{"compound": "HfTiPt10", "space_group": "C2/m", "method": "r2SCAN meta-GGA", "formation enthalpy [eV atom⁻¹]": -0.72}
{"compound": "HfZrN2O", "space_group": "#107", "method": "DFT (PBEsol)", "formation enthalpy [eV atom⁻¹]": -2.27}
{"compound": "CrNi6Pb", "space_group": "#123", "method": "MACE-MPA-0 (machine-learned potential)", "formation enthalpy [eV atom⁻¹]": 0.08}
{"compound": "YGe", "space_group": "#194", "system": "input structure: wurtzite (B4)", "method": "vdW-DF3-opt1", "formation enthalpy [eV atom⁻¹]": -0.35}
{"compound": "Sr2PtCoSi2", "space_group": "P-4m2", "method": "HSE06 hybrid DFT", "formation enthalpy [eV atom⁻¹]": -0.56}
{"compound": "Mg3Cu2Zn2P4", "space_group": "#164", "method": "HSE06 hybrid DFT", "remark": "doubtful: it includes the strain energy of another functional's geometry", "formation enthalpy [eV atom⁻¹]": -0.45}
{"compound": "Mn5Co6Si", "space_group": "Immm", "method": "DFT (PBEsol)", "formation enthalpy [eV atom⁻¹]": -0.12}
{"compound": "MnTaMoIr", "space_group": "#215", "method": "rVV10", "formation enthalpy [eV atom⁻¹]": -0.18}
{"compound": "LaPd3Ge", "space_group": "#74", "method": "rev-vdW-DF2", "remark": "doubtful: it includes the strain energy of another functional's geometry", "formation enthalpy [eV atom⁻¹]": -0.71}
{"compound": "InHf5N4", "space_group": "#12", "method": "TM", "remark": "doubtful: it includes the strain energy of another functional's geometry", "formation enthalpy [eV atom⁻¹]": -0.96}
{"compound": "MnRu5Ga4", "space_group": "#123", "method": "MACE-MPA-0 (machine-learned potential)", "formation enthalpy [eV atom⁻¹]": -0.28}
{"compound": "Cs3KRb2S6", "space_group": "Imm2", "method": "SevenNet-l3i5 (machine-learned potential)", "formation enthalpy [eV atom⁻¹]": -0.94}
{"compound": "CsRb2Au3Sb2", "space_group": "#166", "method": "r2SCAN meta-GGA", "formation enthalpy [eV atom⁻¹]": -0.58}
{"compound": "full-Heusler MnCo2Al", "observed": "MnCo2Al (alloy, Pm-3m): formation enthalpy -110.4 kJ/mol (298 K, high-temperature direct synthesis calorimetry)", "method": "PET-OMat-S (machine-learned potential)", "formation enthalpy [eV atom⁻¹]": -0.38}
{"compound": "Ba2ZrTaO6", "space_group": "#225", "method": "SevenNet-l3i5 (machine-learned potential)", "formation enthalpy [eV atom⁻¹]": -3.05}
{"compound": "CuInSe2 (copper indium selenide)", "space_group": "#46", "system": "ordered C2 structure", "observed": "CuInSe2 (I-42d): formation enthalpy -200 kJ/mol, or -0.52 eV/atom", "method": "PET-OMat-S (machine-learned potential)", "formation enthalpy [eV atom⁻¹]": -0.41}